We ran DFT-LDA on SnSi2O6 (space group C2, #5) (ε_[100] = -2%, uniaxial) and found that its distance from Si to its farthest first-shell neighbor is 1.632 angstrom and its average strain perpendicular to the loading direction is 0.580 %. When Ta2Mo2SeTe7 (space group Pm, #6) is calculated with optB88-vdW, the density of states N(E) averaged over approximately EF ± 0.4 eV is 0.469 states/eV per atom. When Hg2Zn5S6Se (space group R3m, #160) (-2.25% (0001) biaxial strain) is calculated with Stillinger-Weber (force field), the strain-induced change in total energy is 7.106 meV atom⁻¹ and the mean in-plane stress σ∥ (positive = tensile) is -2.195 GPa. We ran GGA-PBEsol on NbCrC (space group P3m1) (on the lattice of NbVC) and found that its density of states N(E) averaged over approximately EF ± 0.2 eV is 0.537 states/eV per atom and its average Fermi velocity is 3.570 10⁵ m/s. When a sheet of Sb2Ge3O9 (uniaxial ΔL/L0 = +1% along the in-plane direction orthogonal to a shortest lattice vector) is calculated with GGA-PBEsol, the strain-induced change in total energy is 0.117 meV atom⁻¹ and the 2D uniaxial stress σ (positive in tension) is 0.184 N/m. When Sn2Ge3Si3 (space group P3m1, #156) is calculated with PET-OMAD-S (machine-learned potential), the bulk elastic modulus is 63 GPa. We ran HSE06 hybrid DFT on CoMnV2O7 (space group C2, #5) and found that its magnetization M is 0.7 μB/atom. When LiBiSe2 (space group R-3m, #166) is calculated with PET-MAD-S 1.6 (machine-learned potential), the softest optical mode frequency at q = 0 (negative if unstable) is 55.26 cm⁻¹. We ran GGA-PBEsol on TaVSe5 (space group I4mm, #107) (using the TaNbSe5 cell parameters) and found that its magnetization M is 0.1 μB/atom. When Cd5ZnSSe5 (space group Cm) (+1.2% uniaxial strain along [010]) is calculated with Stillinger-Weber (force field), the strain-induced change in total energy is 1.018 meV atom⁻¹ and the σ_uniaxial (tensile > 0) is 1.023 GPa. In experiments on unstrained AlPO4 (I-4), the volume is 12.94 Å³/atom (diffraction). We ran PET-MAD-S 1.6 (machine-learned potential) on AlPO4 (space group I-4, #82) (-1% (001) biaxial strain) and found that its cell volume per atom is 15 A^3/atom. When SnGeTe2 (space group C2/m, #12) (+0.75% (100) biaxial strain) is calculated with r2SCAN meta-GGA, the strain-induced change in total energy is 0.660 meV atom⁻¹ and the mean in-plane stress σ∥ (positive = tensile) is 0.464 GPa. When Y2F3Cl3 (space group P-6m2, #187) is calculated with GGA-PBEsol (remark: doubtful), the directionally averaged hole effective mass (harmonic mean) is 1.047 m_e. We ran GLLB-SC on MgZnHf2O6 (space group R3, #146) (biaxially strained by -2.4% in the (0001) plane, cell otherwise fixed) and found that its me* is 0.48 m_e. When InGa2P3 (space group I-4m2, #119) (ε_[100] = -3.6%, uniaxial) is calculated with GFN1-xTB (tight binding), the strain-induced change in total energy is 9.732 meV atom⁻¹ and the σ_uniaxial (tensile > 0) is -3.764 GPa. We ran r2SCAN meta-GGA on 3C-SiC and found that its energy difference ΔE with respect to the Cm phase is -831.7 meV atom⁻¹. We ran GGA-PBE on Nb2CuCo (space group P4/mmm, #123) (ε_[110] = -1%, uniaxial) and found that its density of states N(E) averaged over approximately EF ± 0.4 eV is 0.964 states/eV per atom, its largest local magnetic moment (spin contribution) is 0.699 Bohr magnetons, its strain-induced change in total energy is 0.165 meV atom⁻¹ and its σ_uniaxial (tensile > 0) is -0.336 GPa. We ran GFN1-xTB (tight binding) on ScGa3O6 (space group Cm, #8) (+3% (001) biaxial strain) and found that its strain-induced change in total energy is 13.48 meV atom⁻¹ and its mean in-plane stress σ∥ (positive = tensile) is 6.712 GPa. We ran GGA-PBE on Zr4Ta4SiCN4 (space group C222, #21) and found that its density of states N(E) averaged over approximately EF ± 0.4 eV is 0.435 states/eV per atom. When InLiO (space group P4/mmm, #123) is calculated with PBEsol+SOC, the theoretical Eg is 0.0 eV. We ran PET-OMAD-S (machine-learned potential) on Ba2Hf2P3Cl3 (space group P-6m2, #187) (-4.5% (0001) biaxial strain) and found that its cell volume per atom is 22 A^3/atom. When half-Heusler LiCdP is calculated with r²SCAN+rVV10, the me* is 0.11 m_e. When SnGe4SeTe4 (space group R3m, #160) (-1.2% (0001) biaxial strain) is calculated with rVV10, the cell volume per atom is 29 A^3/atom. When unstrained Ga0.25Al0.75As (alloy, F-43m) is measured, the smallest direct gap is 2.42 eV (300 K, Schottky barrier photoresponse). When Al3GaAs4 (space group P-43m, #215) (biaxially strained by +4.5% in the (111) plane, cell otherwise fixed) is calculated with GGA-PBEsol, the theoretical smallest valence-to-conduction band gap at the same k-point is 0.400 eV. When Cs2KInI6 (space group Fm-3m, #225) (-2.4% (001) biaxial strain) is calculated with GGA-PBE (remark: doubtful), the directionally averaged hole effective mass (harmonic mean) is 1.073 m_e. Measurements on Ag2F (P-3m1) find a band gap of 0 eV (hexagonal, a metal, no gap). We ran revPBE+D3(BJ) on silver subfluoride (Ag2F) and found that its theoretical Eg is 0.0 eV. When orthorhombic NaOH (ε_[100] = -1%, uniaxial) is calculated with revPBE+D3(BJ) (remark: doubtful), the directionally averaged hole effective mass (harmonic mean) is 2.373 m_e. When MgZnW2O8 (space group P2, #3) (under 12 GPa pressure) is calculated with B3LYP, the theoretical smallest valence-to-conduction band gap at the same k-point is 4.759 eV. We ran Stillinger-Weber (force field) on Hg3ZnCdSeTe4 (space group Cm, #8) (+0.8% (010) biaxial strain) and found that its strain-induced change in total energy is 0.941 meV atom⁻¹ and its mean in-plane stress σ∥ (positive = tensile) is 0.597 GPa. When 1T-PtSe2 (space group P-3m1) is calculated with rev-vdW-DF2, the density of states N(E) averaged over approximately EF ± 0.2 eV is 0.245 states/eV per atom and the average Fermi velocity is 4.366 10⁵ m/s. When Ca4IBr7 (space group Cm, #8) is calculated with TPSS, the me* is 0.75 m_e. As measured, CsPbI3 (Pnma) has a volume of 47.46 Å³/atom (295 K, diffraction). We ran GGA-PBEsol on CsPbI3 (space group Amm2, #38) and found that its cell volume per atom is 47 A^3/atom.